First-principles data

DFT (r2SCAN) gives Ti2TcCo in #225 a V/N of 13.9 Å³/atom.

hybrid DFT (HSE06) predicts that CuAu-ordered AgInSe2 in #115 has a formation energy of -0.54 eV atom⁻¹. Experimentally, AgInSe2 (I-42d) has a formation enthalpy of -241.8 kJ/mol.

DFT (r2SCAN) predicts that MgHf4N5 in #12 has a total magnetic moment per atom of 0.00 Bohr magnetons per atom.

r2SCAN+rVV10 predicts that ordered Ba0.5Ca0.5F2 in #36 (remark: without LO-TO splitting) has a highest-frequency Γ mode without LO–TO splitting of 446 cm-1.

BSE on r2SCAN gives K2PbBe2F8 in #166 a Be K-edge XLD of 3.37 Mb and a redshift of the first beryllium K-edge peak from the conduction band onset by the Bethe-Salpeter equation of -2.0 eV.

HSE06 with spin-orbit coupling predicts that SrS3 in #41 has an electron density-of-states effective mass on the n side of 1.52 m₀ and a calculated smallest vertical gap relative to the band gap E_g of 0.00 eV.

DFT (PBEsol) gives zinc blende CoN (331) (NM calculation) a surface energy σ of 1.46 J m⁻².

hybrid DFT (HSE06) predicts that Zn2GeS4 in I-42m has a V/N of 21.7 Å³/atom.

DFT (r2SCAN) predicts that CaNi5Si2 (101) in #139 (NM calculation) has a surface energy σ of 1.27 J m⁻².

r2SCAN+U predicts that Ni4O(PO4)2 in #14 has a formation energy of -1.86 eV atom⁻¹.

hybrid DFT (HSE06) predicts that PbHg2O4 in Pbam has a calculated direct band gap of 0.43 eV, a ρ_calc of 10.84 g/cm^3 and a signed distance to the hull of all other phases (positive above) of 75 meV atom⁻¹.

DFT (r2SCAN) predicts that Sr2ScSbO6 in P21/c (temperature: 100) has a lattice thermal conductivity along the c axis at 100 K (BTE, r2SCAN) of 10.66 W/m·K.

HSE06+D3 gives SmI3·9H2O in #59 a ρ_calc of 2.91 g/cm^3 and a signed distance to the hull of all other phases (positive above) of -24 meV atom⁻¹.

r2SCAN+rVV10 gives GeSbTe3 (0001) in #148 an ionization potential (IP) of 4.93 eV.

DFT (r2SCAN) predicts that SrSn3S4 in #6 has a V/N of 25.5 Å³/atom.

HSEsol predicts that Sn2Te5 in #12 has a total magnetic moment per atom of 0.00 Bohr magnetons per atom.

r2SCAN+rVV10 gives Sc2SnTe4 in #12 a mean free path above which phonons carry half of the heat at 300 K (Boltzmann transport, r²SCAN) of 15.8 nm and a four-phonon scattering fraction for heat-carrying modes at 300 K from the Boltzmann transport equation with r2SCAN of 9.0 %.

r2SCAN+rVV10 gives SrWN3 (001) in #1 a surface energy σ of 1.03 J m⁻².

r2SCAN+rVV10 gives InAl2P3 in #9 a V/N of 21.9 Å³/atom.

DFT (r2SCAN) predicts that Ba2In2Se5 in #61 has an incompressibility of 30 GPa.

DFT (r2SCAN) gives Ti2ZnAl in #123 a formation energy of -0.36 eV atom⁻¹.

OFR2 predicts that L10 FePd has a max. atomic moment of 3.03 μ_B, a magnetic polarization J of 1.44 T, an absolute spin polarisation at the Fermi level of 57 % and an energy gain of the FM state over the most stable alternative spin configuration of 76 meV per magnetic atom. In experiments on it, the ordered moment is 3.01 μB (for Fe, extrapolated from room temperature to 0 K, by neutron diffraction). In experiments on FePd (L1_0, P4/mmm), the saturation magnetisation is 1.382 T (298 K).

Boltzmann equation in r2SCAN+U gives orthoferrite SmFeO3 in Pnma a wave-like tunneling fraction of the lattice thermal conductivity at 600 K from the Boltzmann transport equation with r2SCAN+U of 20.11 % and a mean relative phonon linewidth at 600 K (BTE, r2SCAN+U) of 5.32 %.

r2SCAN+rVV10 predicts that AuInSe2 in #121 has a V/N of 27.8 Å³/atom.